crystal & space group & case & functional & result & expt. \\
\hline
Cs$_2$KRuF$_6$ & Fm-3m, No. 225 & - & r2SCAN meta-GGA & ΔE$_f$ -2.66 eV/atom & - \\
tetragonal bismuth titanate & - & - & HSE06 hybrid DFT & calculated E$_g$ 2.84 eV & Bi4Ti3O12 (phase not stated): band gap = 3.2 eV \\
CsBi$_2$F$_7$ & R-3m, No. 166 & - & r2SCAN meta-GGA & magnetic moment 0.00 μB per atom & - \\
wülfingite (zinc hydroxide) & - & - & GGA-PBE & crystallographic density D$_x$ 3.05 g/cm³; formation energy with respect to competing phases -3 meV per atom; cohesion energy 3.58 eV/atom & density = 3.03 g/cm³ \\
NaYZrS$_4$ & Imma, No. 74 & - & HSE06 hybrid DFT & calculated E$_g$ 2.14 eV & - \\
K2MnSe2 & Ibam & - & GGA-PBE & volume 30.4 Å³ per atom & volume = 30.44 Å³/atom (diffraction) \\
Cd$_2$CoO$_4$ & Fddd, No. 70 & start: r²SCAN & spin-polarised G0W0@r2SCAN (with PBE+U's spin-orbit coupling added) & QP gap E$_g$ (G0W0/r2SCAN, with spin-orbit interaction) 1.65 eV; conduction band edge spin splitting (r2SCAN+G0W0 with SOC) 0.00 eV; r2SCAN+G0W0+SOC separation between the conduction band edge and the lowest unoccupied d state 0.00 eV & - \\
CsSrCl3 & Cmcm & - & r2SCAN+rVV10 & ΔE$_f$ -2.69 eV/atom & - \\
Na$_2$LiGdBr$_6$ & R3, No. 146 & - & r2SCAN+rVV10 & volume 28.7 Å³ per atom & - \\
Ti$_2$Ni & Cmmm, No. 65 & - & r2SCAN meta-GGA & calculated E$_g$ 0.00 eV & - \\
rocksalt hafnium carbide & - & - & GGA-PBE & calculated E$_g$ 0.00 eV & - \\
Sr$_2$Cu(PO$_4$)$_2$ & C2/m, No. 12 & - & r2SCAN meta-GGA & ΔE$_f$ -2.69 eV/atom & - \\
(N$_2$S$_3$)(AsF$_6$)$_2$ & P1, No. 1 & - & G0W0@r2SCAN, before the exciton & calculated G₀W₀ quasiparticle gap (excitonic effects neglected) 5.67 eV & - \\
MnAl2O4 & Imma & - & r2SCAN+U+rVV10 & largest atomic magnetic moment 4.13 μ_B; spontaneous magnetization 0.00 T; E(lowest non-FM order) − E(FM) -58.1 meV per magnetic atom & MnAl2O4 (spinel, Fd-3m): ordered moment = 3.7 μB (for Mn, neutron diffraction) \\
YPd2Ga & Pnma & - & r2SCAN meta-GGA & ΔE$_f$ -0.92 eV/atom & - \\
V$_3$Cr$_2$OsSi$_2$ & Pmm2, No. 25 & no spin & r2SCAN meta-GGA & volume 12.3 Å³ per atom & - \\